{"formula": "monoclinic Ru₃Cu₄Al₃", "sg": "Pm", "xc": "GGA-PBEsol", "density of states within about 0.2 eV of the Fermi level [states/eV per atom]": 0.495}
{"formula": "hexagonal PbFCl", "sg": "P6₃/mmc", "case": "+1% uniaxial strain parallel to [0001]", "xc": "HSE", "computed band gap [eV]": 4.59, "experiment": "unstrained PbFCl (P4/nmm): band gap 5.2 eV (single crystal, reflection spectroscopy)"}
{"formula": "trigonal MgHgZn₂S₄", "sg": "P3m1", "case": "P3m1-type order, 10% pairs of dissimilar atoms", "xc": "SevenNet-l3i5 (machine-learned potential)", "volume [Å³ per atom]": 22.6}
{"formula": "Cu2ZnSiSe4", "sg": "I-4", "xc": "r²SCAN", "elastic constant C33 [GPa]": 97.94, "elastic constant C44 [GPa]": 43.29, "Poisson's ratio (Hill average)": 0.306, "longitudinal speed of sound in a polycrystal [km/s]": 4.647, "transverse speed of sound in a polycrystal [km/s]": 2.458, "elastic Debye temperature [K]": 295.8}
{"formula": "monoclinic Fe₂CoCu", "sg": "P2/m", "case": "same cell size and shape as Fe₂CoPd", "xc": "GGA-PBEsol", "density of states within about 0.2 eV of the Fermi level [states/eV per atom]": 0.962, "mean Fermi velocity [10⁵ m/s]": 2.783, "spin polarisation near the Fermi level [%]": -61.66, "largest spin moment on one atom [μB]": 2.715}
{"formula": "Nb", "sg": "Im-3m", "xc": "TPSS", "density of states within about 0.2 eV of the Fermi level [states/eV per atom]": 1.546, "mean Fermi velocity [10⁵ m/s]": 5.533}
{"formula": "NdLaBr₄", "case": "two-dimensional (2D) nanosheet", "xc": "GGA-PBEsol", "lattice constant a [Å]": 3.646, "lattice constant b [Å]": 7.337, "mean distance to the nearest neighbour [Å]": 3.101, "height between the outermost atoms [Å]": 3.425}
{"formula": "hexagonal PbCaO₂", "sg": "P6̄m2", "xc": "GGA-PBE", "volume [Å³ per atom]": 16.1}
{"formula": "orthorhombic ZrSi", "sg": "Cmmm", "case": "same cell size and shape as TiSi", "xc": "PET-MAD-S 1.6 (machine-learned potential)", "shear modulus (Hill average) [GPa]": 89.60, "Young's modulus (Hill average) [GPa]": 237.9, "Poisson's ratio (Hill average)": 0.327, "longitudinal speed of sound in a polycrystal [km/s]": 7.155, "transverse speed of sound in a polycrystal [km/s]": 3.624, "elastic Debye temperature [K]": 495.8}
{"formula": "MnFe2Ga", "sg": "I4/mmm", "xc": "GGA-PBEsol", "lattice constant a [Å]": 3.967, "lattice constant c [Å]": 5.606, "density [g/cm³]": 8.896, "mean distance to the nearest neighbour [Å]": 2.429, "shortest distance from Fe to its first shell of neighbours [Å]": 2.429, "longest distance from Fe to its first shell of neighbours [Å]": 2.429}
{"formula": "rhombohedral ordered AlP₀.₅As₀.₅", "sg": "R3m", "xc": "PBE+D4", "remark": "without LO-TO splitting", "highest zone-center phonon [cm⁻¹]": 427}
{"formula": "cubic K₂TeBr₆", "xc": "GGA-PBE", "electron effective mass [electron masses]": 0.40}
{"formula": "orthorhombic RuCo₂PtAl₄", "sg": "Cmmm", "case": "-1.5% (001) biaxial strain", "xc": "GGA-PBEsol", "volume [Å³ per atom]": 12.3}
{"formula": "Ba2TiNbO6", "sg": "P4/mmm", "xc": "GGA-PBEsol", "density of states within about 0.2 eV of the Fermi level [states/eV per atom]": 0.201}
{"formula": "orthorhombic Mg₂SnO₄", "sg": "Pbam", "xc": "PBE+D3(BJ)", "remark": "doubtful: it includes the strain energy of another functional's geometry", "energy relative to the Imma structure [meV/atom]": 32.81}
{"formula": "tetragonal MoGeSi", "sg": "I4mm", "case": "-0.75% uniaxial strain parallel to [001]", "xc": "DFT-LDA", "density of states within about 0.2 eV of the Fermi level [states/eV per atom]": 0.109}
{"formula": "CoTa2O6", "sg": "P42/mnm", "case": "+0.75% uniaxial strain along [100]", "xc": "GGA-PBEsol", "magnetic moment [μB per atom]": 0.33}
{"formula": "monoclinic Hf₂TiMoSi₄", "sg": "Pm", "case": "+1% (001) biaxial strain", "xc": "r²SCAN", "longest distance from Mo to its first shell of neighbours [Å]": 2.746, "strain normal to the (001) plane [%]": -0.953}
{"formula": "orthorhombic HfGe₃O₈", "sg": "Immm", "case": "same cell size and shape as HfTi₃O₈", "xc": "GGA-PBE", "remark": "without LO-TO splitting", "highest zone-center phonon [cm⁻¹]": 768}
{"formula": "triclinic Zr₃Ge₃Si₆N₁₆", "sg": "P1", "xc": "GGA-PBEsol", "electron effective mass [electron masses]": 0.54}
{"formula": "LaTaO4", "sg": "P2/c", "case": "+0.5% uniaxial strain along [001]", "xc": "PET-OMat-S (machine-learned potential)", "energy relative to the unstrained cell [meV/atom]": 0.175, "uniaxial stress, positive in tension [GPa]": 0.831}
{"formula": "CSi3", "sg": "P3m1", "case": "-2.4% uniaxial strain along [0001]", "xc": "Tersoff (force field)", "volume [Å³ per atom]": 14.3}
{"formula": "delafossite CuAlO₂", "sg": "R3̄m", "case": "+1.6% biaxial (0001) strain at constant perpendicular cell length", "xc": "GGA-PBE", "electron effective mass [electron masses]": 0.67}
{"formula": "monoclinic In₂GaPAs₂", "sg": "Cm", "xc": "GGA-PBEsol", "shortest distance from Ga to its first shell of neighbours [Å]": 2.355, "longest distance from Ga to its first shell of neighbours [Å]": 2.482}
{"formula": "GeBi2SeTe3", "case": "sheet", "xc": "r²SCAN", "remark": "doubtful", "electron affinity [eV]": 5.04}
{"formula": "tetragonal InAl₂P₃", "sg": "I4̄m2", "case": "same cell size and shape as InAl₂As₃", "xc": "GLLB-SC", "computed band gap [eV]": 2.85}
{"formula": "Sr3ZrTi2O9", "sg": "P4/mmm", "case": "-3% biaxial strain in the (001) plane", "xc": "GGA-PBE", "volume [Å³ per atom]": 12.5}
{"formula": "monoclinic ordered Ga₀.₇₅Al₀.₂₅As", "sg": "Cm", "case": "+4.5% uniaxial strain parallel to [001]", "xc": "HSE06@PBE", "computed band gap [eV]": 1.16, "experiment": "Ga0.75Al0.25As (alloy, F-43m): band gap 1.81 eV (film, 300 K, direct, reflectivity)"}
{"formula": "ordered GeS₀.₅Se₀.₅", "case": "two-dimensional (2D) nanosheet, uniaxial strain εxx = +4%, x ∥ shortest lattice vector", "xc": "GGA-PBEsol", "ionization energy [eV]": 4.51}
{"formula": "marcasite-type RuAs2", "sg": "Pnnm", "case": "at 4 GPa", "xc": "r²SCAN", "computed smallest direct gap [eV]": 0.972}
{"formula": "PbSiP2", "sg": "P3m1", "case": "at 2 GPa", "xc": "CHGNet 0.3.0+D3(BJ) (machine-learned potential)", "remark": "doubtful: it relaxed to a cell whose proportions differ from the given one's by over 8%; without LO-TO splitting", "highest zone-center phonon [cm⁻¹]": 435}
{"formula": "rhombohedral NaInSe₂", "sg": "R3̄m", "xc": "GGA-PBEsol", "volume [Å³ per atom]": 23.8, "experiment": "volume 23.79 Å³/atom (diffraction)"}